First-principles data

CaRuO$_{4}$ (I4$_{1}$/amd) | HSE06 | calculated smallest direct gap: 2.554 eV | largest spin moment on one atom: 1.115 μB | median energy of the optical transitions: 7.704 eV
GeSe$_{2}$ (I$\bar{4}$2d) | DD-r2SCANH | calculated smallest direct gap: 3.143 eV [expt.: GeSe2 (P21/c): band gap = 2.5 eV (crystalline)]
ordered Cd$_{0.8}$Mg$_{0.2}$Se$_{0.1}$S$_{0.1}$Te$_{0.8}$ (P1), at 3 GPa | PBEsol | calculated smallest direct gap: 0.986 eV
Cu$_{2}$SrGeS$_{4}$ (I$\bar{4}$2m) | r²SCAN | calculated smallest direct gap: 1.128 eV
Sc$_{2}$V$_{2}$AsP$_{3}$O$_{16}$ (Cm), spins alternating (001) planes | HSE06 | calculated smallest direct gap: 3.413 eV | largest spin moment on one atom: 1.873 μB
AlPO$_{4}$ (P6$_{2}$22) | evGW@r2SCAN | calculated smallest direct gap: 9.845 eV
ZnSiCl$_{6}$ (R$\bar{3}$) | DD-r2SCANH | calculated smallest direct gap: 4.652 eV
Ba3SiSe (Imma) | PBEsol | calculated smallest direct gap: 0.221 eV
TlPbBr$_{3}$ (Pnma) | HSE06 | calculated smallest direct gap: 3.604 eV
ordered Si$_{0.125}$Ge$_{0.875}$ (P$\bar{4}$m2), +3% uniaxial strain along [001] | HSE06 | calculated smallest direct gap: 0.837 eV
ordered BiSbS$_{0.5}$Te$_{2.5}$ (R3m), -1% uniaxial strain along [11-20] | r2SCAN+D3(BJ) | calculated smallest direct gap: 0.544 eV
ordered Zn$_{0.2}$Cd$_{0.8}$S$_{0.6}$Se$_{0.4}$ (R3m) | optB88-vdW | calculated smallest direct gap: 0.829 eV
Pb2Sn2Se3Te (P4mm) | LAK | calculated smallest direct gap: 0.687 eV
chalcopyrite CuGaSe$_{2}$ (I$\bar{4}$2d), +1.2% shear strain between [110] and [001] | r2SCAN0 | calculated smallest direct gap: 2.219 eV [expt.: unstrained CuGaSe2 (I-42d): band gap = 1.69 eV (single crystal, listed with 7.7 K photoluminescence data)]
MgGeO$_{3}$ (P2$_{1}$/m), at 1 GPa | rev-vdW-DF2 | calculated smallest direct gap: 3.149 eV [expt.: MgGeO3 (Pbca) at ambient pressure: optical gap = 5.68 eV (polycrystal, 295 K, diffuse reflectance)]
Sn$_{6}$H$_{18}$F$_{2}$N$_{2}$Pd (C2/m) | optB88-vdW | calculated smallest direct gap: 2.059 eV
InWN$_{3}$ (Pmc2$_{1}$), +2% biaxial strain in the (001) plane | HSE06 | calculated smallest direct gap: 2.056 eV | median energy of the optical transitions: 4.690 eV
K$_{4}$Au$_{2}$PBi (Amm2), -2% uniaxial strain along [100] | LMBJ | calculated smallest direct gap: 1.733 eV
C$_{7}$H$_{6}$N$_{4}$Te (P$\bar{1}$) | DD-RSH-CAM | calculated smallest direct gap: 3.834 eV
CS$_{2}$ (R$\bar{3}$m) | DD-r2SCANH | calculated smallest direct gap: 5.846 eV
BaSeP$_{2}$O$_{8}$ (C2/m), -1.5% biaxial strain in the (001) plane | DD-r2SCANH | calculated smallest direct gap: 5.504 eV
alpha-cristobalite SiO2 (P41212) | r²SCAN | calculated smallest direct gap: 6.332 eV [expt.: SiO2 (P42/mnm): optical gap = 8.75 eV (single crystal, 290 K, optical absorption threshold)]
Rb$_{4}$AuH$_{3}$ (Fmmm) | HSE06 (remark: doubtful: the cells may differ in a second way, such as a distortion that only some of them made, so their differences needn't come from the stated change) | calculated smallest direct gap: 2.484 eV
Zn$_{2}$GeO$_{4}$ (R$\bar{3}$) | B3LYP | calculated smallest direct gap: 4.176 eV [expt.: band gap = 4.6 eV (willemite)]